DFT results

Compound & Symmetry & Case & Functional & Result & observed \\
\hline
CaMg2As2 & P-3m1 & at 2 GPa & DFT (PBEsol) & cell length a 4.294 Å; c 6.937 Å; calculated density 3.576 g cm⁻³; mean nearest-neighbour distance 2.694 Å; minimum first-shell coordination distance d_min of As 2.616 Å; longest As bond length in the first coordination shell 3.005 Å & CaMg2As2 (Al2CaSi2 type, P-3m1) at ambient pressure: density = 3.4 g/cm³ (X-ray density); CaMg2As2 (P-3m1) at ambient pressure: a = 4.34, c = 7.13 Å (diffraction) \\
CNZr3 & R3m & - & PET-OMat-S (machine-learned potential) & lowest optical phonon frequency at Γ (imaginary shown as negative) 116.7 cm^-1 & - \\